First-principles data

rVV10 gives a sheet of LaFAt<sub>2</sub> (space group R3m) (1L nanosheet) an ionization energy of 5.8 eV.

r²SCAN+rVV10 predicts that the (11-20) surface of KCrSeTe (space group R3m) (7.9 Å film) has an ionization energy of 4.0 eV.

HISS+SOC gives the (11-20) surface of RbScTe2 (space group P63/mmc) (8.5 Å film) an ionization energy of 4.9 eV.

PBEsol gives the (10-11) surface of trigonal dilithium hexafluorozirconate (12.6-Å-thick slab) an ionization energy of 9.8 eV.

EV93 predicts that a neutral Se monovacancy in a sheet of In<sub>2</sub>SeS (32-atom supercell) (remark: doubtful) has an ionization energy of 5.3 eV.

TM predicts that the (11-20) surface of KBiTe2 (space group R-3m) (6.8 Å film) has an ionization energy of 4.2 eV.

r2SCAN predicts that the (11-20) surface of AlCuF<sub>6</sub> (space group R-3) (7.3-Å-thick slab) has an ionization energy of 10.3 eV.

r2SCAN predicts that the (100) surface of Zn<sub>4</sub>CdO<sub>5</sub> (space group I-4) (7.3-Å-thick slab) has an ionization energy of 6.1 eV.

HSE06 predicts that the (010) surface of CuBiS2 (space group Fdd2) (9.7 Å film) (remark: doubtful: the cells may differ in a second way, such as a distortion that only some of them made, so their differences needn't come from the stated change) has an ionization energy of 5.3 eV.

r2SCAN gives the (010) surface of TaFeSr<sub>2</sub>O<sub>6</sub> (space group P2<sub>1</sub>/c) (11.2-Å-thick slab) (remark: not the ground state) an ionization energy of 5.3 eV.

PBEsol gives the (010) surface of TaLaCa<sub>2</sub>O<sub>6</sub> (space group C2/m) (5.9-Å-thick slab) an ionization energy of 5.2 eV.

HSE06 gives the (10-10) surface of MgZn5Se4Te2 (space group P31m) (18.5 Å film) an ionization energy of 6.1 eV.

HISS predicts that the (100) surface of K2HgGeSe4 (space group I-42m) (4.0 Å film) has an ionization energy of 6.1 eV.

LDA gives a sheet of zirconium(IV) selenide (ZrSe<sub>2</sub>) (space group P-6m2) (1L nanosheet) an ionization energy of 6.5 eV. As measured, ZrSe2 (P-3m1) has an ionisation energy of 6.12 eV (single crystal, (001) face, photoemission).

rVV10 gives a sheet of TiZr<sub>2</sub>S<sub>3</sub>Se<sub>3</sub> (space group Cm) (1L nanosheet) an ionization energy of 5.8 eV.

HSE06 predicts that the (11-20) surface of Mg<sub>2</sub>SrH<sub>6</sub> (space group P-31m) (10.2-Å-thick slab) (remark: doubtful: the cells may differ in a second way, such as a distortion that only some of them made, so their differences needn't come from the stated change) has an ionization energy of 6.0 eV.

HLE16 gives a (001) film of Sn<sub>2</sub>CaTe<sub>3</sub> (thickness ≈ 13 Å, indexed as {110} in the underlying cubic cell) an ionization energy of 5.8 eV.

PBEsol+D3 predicts that the (100) surface of Al<sub>4</sub>InN<sub>5</sub> (space group I-4) (3.5-Å-thick slab) has an ionization energy of 5.8 eV.

rVV10 predicts that a sheet of Tl<sub>5</sub>ScS<sub>4</sub> (space group C2/m) (1L nanosheet) has an ionization energy of 4.3 eV.

r2SCAN predicts that the (100) surface of Cd<sub>2</sub>MgS<sub>3</sub> (space group Cmc2<sub>1</sub>) (12.2-Å-thick slab) has an ionization energy of 6.6 eV.

LDA gives a sheet of ZrSn<sub>2</sub>F<sub>8</sub> (space group C2/m) (2 ML) an ionization energy of 6.8 eV.

PBEsol predicts that the (001) surface of CaZnP (space group C2/m) (12.5 Å film) has an ionization energy of 3.0 eV.

PBEsol gives a (110) film of BiTl<sub>5</sub>Te<sub>4</sub> (thickness ≈ 9 Å, indices referred to the ordered cell, In substituted for the outermost Tl) an ionization energy of 4.5 eV.

PBEsol gives the (11-20) surface of In4NP3 (space group P3m1) (4.0 Å film) an ionization energy of 5.4 eV.